DFT results

| Compound | Space group | System | Theory | Remark | Result | experimental value |
|---|---|---|---|---|---|---|
| rhombohedral YHfN2 | R-3m | - | r²SCAN | - | Wulff shape elongation 1.01; flatness of the equilibrium crystal habit 1; dominant facet family's share of the equilibrium crystal shape (ECS) area 99 %; ⟨γ⟩_Wulff 1.419 J/m2; energy of formation for a particle 5 nanometres in size -1.810 eV/atom; ECS sphericity 0.81 | - |
| orthorhombic Sn3Se4 | Pbam | - | r²SCAN | - | total magnetic moment per atom 0.00 Bohr magnetons per atom | - |
| chalcopyrite silver aluminum telluride | - | - | DD-RSH-CAM with spin-orbit coupling | - | calculated minimum direct energy gap less the fundamental gap with the dielectric-dependent range-separated hybrid DD-RSH-CAM 0.00 eV | - |
| Ca2HfO4 | Pbam | (010) surface, on: cation | r²SCAN | with the H2O split | adsorption energy E_ads of H2O on a surface metal or metalloid cation -1.74 eV; ΔΔE_ads(H2O − NH3) at a metal/metalloid ion site -0.75 eV | - |
| tetragonal ordered Hg0.5Cd0.5O | I-42d | - | r²SCAN | - | mean atomic volume 17.0 Å³ per atom | Hg0.5Cd0.5O (C2/m): volume = 15.04 Å³/atom (diffraction) |
| tetragonal MgCu2Ga3 (100) surface | P4mm | - | r²SCAN | - | surface energy γ 0.97 J/m2 | - |
| cubic ordered Mg0.75Zn0.25Se | P-43m | - | G0W0 from r2SCAN (with r2SCAN's spin-orbit coupling added) | - | calculated minimum direct band gap (G0W0+SOC) 3.88 eV; calculated E_g,dir − E_g (G0W0+SOC) 0.00 eV | - |
| tetragonal lithium thiophosphate | I-42m | - | r2SCAN+rVV10 | - | theoretical density 1.94 g/cm³; energy relative to the most stable decomposition products 9 meV per atom; atomization energy per atom 3.65 eV/atom | - |
| tetragonal CdGaBO4 | I-4 | - | r²SCAN | - | ΔH_f -2.06 eV/atom | - |
| Ru4ZnP2 | Pnma | (111) surface | RPBE | perhaps lowered by a distortion | surface energy γ 1.57 J/m2 | - |
| monoclinic Ni7SnGe12O32 | Cm | carriers: holes | HSE06 with spin-orbit coupling where it matters, averaged at 300 K, over all directions | without spin-orbit coupling | ⟨m_h*⟩ (HSE06) 5.31 m_0 | - |
| tetragonal NaYTe4 | P4/nbm | - | r2SCANh | - | total magnetic moment per atom 0.00 Bohr magnetons per atom | - |
| LiMn2O3 | P1 | neutral O vacancy | r2SCAN+U | - | net magnetic moment of the vacancy supercell relative to the pristine supercell 0.00 μ_B | - |
| monoclinic MgZn2S3 | Cc | - | HSE06 | - | calculated bandgap 3.77 eV | - |
| monoclinic ordered K1.5Na0.5Se (10-1) surface | P2_1/m | - | r2SCAN+rVV10 | - | surface energy γ 0.39 J/m2 | - |
| tetragonal Hf4CdGa10Al | P4mm | - | r2SCAN+rVV10 | - | shear modulus μ 69 GPa; modulus of elasticity 172 GPa | - |
| tetragonal Zr2Ni2Ag (201) surface | P4/mbm | without spin polarization | r²SCAN | - | surface energy γ 1.77 J/m2 | - |
| cubic cerium phosphide (100) surface | Fm-3m | - | r2SCAN+rVV10 | - | work function Φ 3.32 eV | - |
| Na2UO2(BO3) | Cmcm | - | HSE06 | - | ΔH_f -2.79 eV/atom | - |
| orthorhombic SrAlAs | Pnma | - | r²SCAN | - | theoretical density 4.00 g/cm³; energy relative to the most stable decomposition products 65 meV per atom; atomization energy per atom 3.68 eV/atom; Fermi-level density of states 0.08 per eV per atom | - |
| monoclinic Mn4Fe3Al (111) surface | C2/m | - | r²SCAN | - | work function Φ 4.07 eV | - |
| V2PdC | P63/mmc | - | r²SCAN | - | bulk modulus 223 GPa | - |
| chalcopyrite CuBSe2 | I-42d | - | r²SCAN | - | ε_elec from r2SCAN 8.83 | - |
| trigonal MnCo3Ge2 | P-3m1 | - | r²SCAN | - | ⟨γ⟩_Wulff 1.64 J/m2; dominant facet family's share of the equilibrium crystal shape (ECS) area 39 %; flatness of the equilibrium crystal habit 1.14; Wulff shape elongation 1; ECS sphericity 0.93; energy of formation for a particle 5 nanometres in size -0.032 eV/atom | - |